With LAK, we obtain for Cu3Ni [Pm-3m] (with the lattice vectors of Cu3Al) an electronic density of states near the Fermi level (within about 0.2 eV) of 0.569 states/eV per atom, an average vF of 3.923 10⁵ m/s, a spin polarisation near the Fermi level of -27.70 % and a maximum spin magnetic moment on a single atom of 0.245 μB.
With DFT-HSE06, we obtain for B2NiPt [I-4m2] (P = 4.5 GPa) an electronic density of states near the Fermi level (within about 0.2 eV) of 0.101 states/eV per atom.
Calculations on BiCuO4 [Cmmm] (+0.5% biaxial strain parallel to (001)) with SCAN yield an electronic density of states near the Fermi level (within about 0.2 eV) of 0.374 states/eV per atom.
Calculations on L21 InPd2Sc with PBEsol+SOC yield an electronic density of states near the Fermi level (within about 0.2 eV) of 0.506 states/eV per atom and an average vF of 6.337 10⁵ m/s.
With DFT (LDA), we obtain for Au2CuNiSn2 [Immm] (P = 8 GPa) an electronic density of states near the Fermi level (within about 0.2 eV) of 0.399 states/eV per atom.
With HSEsol, we obtain for Cu5SeZn [P4/mmm] an electronic density of states near the Fermi level (within about 0.2 eV) of 0.232 states/eV per atom.
Calculations on Sc2CH2 [P-3m1] (+1% biaxial strain parallel to (0001)) with AM05 yield an electronic density of states near the Fermi level (within about 0.2 eV) of 0.148 states/eV per atom, an E_strained − E_unstrained of 1.918 meV atom⁻¹ and an average in-plane stress (tensile positive) of 2.814 GPa.
Calculations on GaMo [Cmcm] with DFT-r2SCAN yield an electronic density of states near the Fermi level (within about 0.2 eV) of 0.780 states/eV per atom and an average vF of 3.694 10⁵ m/s.
Calculations on Pt5Rh [C2/m] with MS-B86bl yield an electronic density of states near the Fermi level (within about 0.2 eV) of 1.776 states/eV per atom.
Calculations on Al5AsN2P2 [R3m] with r2SCAN+SOC yield an electronic density of states near the Fermi level (within about 0.2 eV) of 0.026 states/eV per atom.
Calculations on C15 Co2Zr (uniaxial strain ∥ [001]: +1.6%) with DFT (LDA) yield an electronic density of states near the Fermi level (within about 0.2 eV) of 1.185 states/eV per atom, an E_strained − E_unstrained of 2.207 meV atom⁻¹ and a σ (uniaxial, tension positive) of 3.410 GPa.
Calculations on As4BiGa3In2 [I-4m2] with DFT-r2SCAN yield an electronic density of states near the Fermi level (within about 0.2 eV) of 0.062 states/eV per atom.
With DFT-r2SCAN, we obtain for OSSb [I4/mmm] (uniaxial strain ∥ [110]: +2%) an electronic density of states near the Fermi level (within about 0.2 eV) of 0.078 states/eV per atom, an E_strained − E_unstrained of 4.119 meV atom⁻¹ and a σ (uniaxial, tension positive) of 3.723 GPa.
With DFT (LDA), we obtain for AgIBr6 [Fm-3m] an electronic density of states near the Fermi level (within about 0.2 eV) of 0.650 states/eV per atom, a Voigt–Reuss–Hill shear modulus of 11.10 GPa, a polycrystalline Young's modulus (Hill) of 29.68 GPa, a C11 of 74.06 GPa, a C12 of 8.57 GPa and a C44 of 4.26 GPa.
With DFT (LDA), we obtain for 1T-vanadium(IV) selenide [P-3m1] (-1.6% biaxial strain parallel to (0001)) an electronic density of states near the Fermi level (within about 0.2 eV) of 0.818 states/eV per atom, an average vF of 2.909 10⁵ m/s and a maximum spin magnetic moment on a single atom of 0.000 μB.
Calculations on Nb4Mo3Pt [Pmmm] (+4.5% biaxial strain in the (001) plane) with DFT (LDA) yield an electronic density of states near the Fermi level (within about 0.2 eV) of 0.716 states/eV per atom, an E_strained − E_unstrained of 64.01 meV atom⁻¹ and an average in-plane stress (tensile positive) of 13.11 GPa.
Experiment gives FeO (Fm-3m) an ordered moment of 4.03 μB (for Fe, for the composition Fe₀.₉₉O, at 8 K, by neutron diffraction, on a powder). Calculations on FeO (iron monoxide) [P4_2/mmc] (with the lattice vectors of CuO) with r2SCAN+SOC yield an electronic density of states near the Fermi level (within about 0.2 eV) of 0.402 states/eV per atom, a maximum spin magnetic moment on a single atom of 3.651 μB and a maximum absolute local orbital moment of 0.047 μB.
Calculations on Ca3Sn [Pm-3m] with r2SCAN-L yield an electronic density of states near the Fermi level (within about 0.2 eV) of 0.525 states/eV per atom.
With DFT-PBEsol, we obtain for Au4HfSi [Cmmm] an electronic density of states near the Fermi level (within about 0.2 eV) of 0.220 states/eV per atom, a direction-averaged ωp of 4.022 eV and a direction-averaged resistivity scaling figure of merit (ρ0λ) of 22.81 10⁻¹⁶ Ω m².
With rVV10, we obtain for RuTaVW [P4mm] (uniaxial strain ∥ [110]: -4.5%) an electronic density of states near the Fermi level (within about 0.2 eV) of 0.529 states/eV per atom, an average vF of 3.234 10⁵ m/s, an E_strained − E_unstrained of 26.01 meV atom⁻¹ and a σ (uniaxial, tension positive) of -11.54 GPa.
With AM05, we obtain for AlSnV6 [Pm-3] an electronic density of states near the Fermi level (within about 0.2 eV) of 1.789 states/eV per atom.
With HSE12s, we obtain for NSnZr2 [P6_3/mmc] an electronic density of states near the Fermi level (within about 0.2 eV) of 0.356 states/eV per atom.
With mTASK, we obtain for As4Te3 [R-3m] an electronic density of states near the Fermi level (within about 0.2 eV) of 0.070 states/eV per atom.
With DFT-PBEsol, we obtain for CaO2Zn [P4/mmm] an electronic density of states near the Fermi level (within about 0.2 eV) of 0.076 states/eV per atom, a Voigt–Reuss–Hill shear modulus of 52.40 GPa, a polycrystalline Young's modulus (Hill) of 137.0 GPa, a C11 of 257.2 GPa, a C12 of 187.2 GPa and a C13 of 18.37 GPa.
With optB86b-vdW, we obtain for CMo3N3Ta [P3m1] an electronic density of states near the Fermi level (within about 0.2 eV) of 0.586 states/eV per atom.
With SG4, we obtain for AlAsGa2P2 [P-3m1] an electronic density of states near the Fermi level (within about 0.2 eV) of 0.413 states/eV per atom.
With DFT-PBEsol, we obtain for ordered Sn0.2Ge0.8 [Imma] an electronic density of states near the Fermi level (within about 0.2 eV) of 0.065 states/eV per atom, a Voigt–Reuss–Hill shear modulus of 36.38 GPa, a polycrystalline Young's modulus (Hill) of 90.72 GPa, a νH of 0.247, a HV (empirical estimate) of 5.494 GPa and a longitudinal sound speed in the polycrystalline material of 4.473 km/s.
With MS2, we obtain for ordered Ti0.5Zr0.5Mo2 [F-43m] an electronic density of states near the Fermi level (within about 0.2 eV) of 0.558 states/eV per atom.
With LDA+SOC, we obtain for SiZr5 [R32] (with the lattice vectors of Ti5Si) an electronic density of states near the Fermi level (within about 0.2 eV) of 0.857 states/eV per atom.
With vdW-DF-C09, we obtain for AuSbSn [P4/nmm] an electronic density of states near the Fermi level (within about 0.2 eV) of 0.405 states/eV per atom.
Calculations on Pb3Si [Pmma] with DFT-r2SCAN yield an electronic density of states near the Fermi level (within about 0.2 eV) of 0.243 states/eV per atom.
With DFT-PBEsol, we obtain for PdSb3Zr2 [P-4m2] (+1.5% biaxial strain parallel to (001)) an electronic density of states near the Fermi level (within about 0.2 eV) of 0.548 states/eV per atom, an E_strained − E_unstrained of 5.109 meV atom⁻¹ and an average in-plane stress (tensile positive) of 2.527 GPa.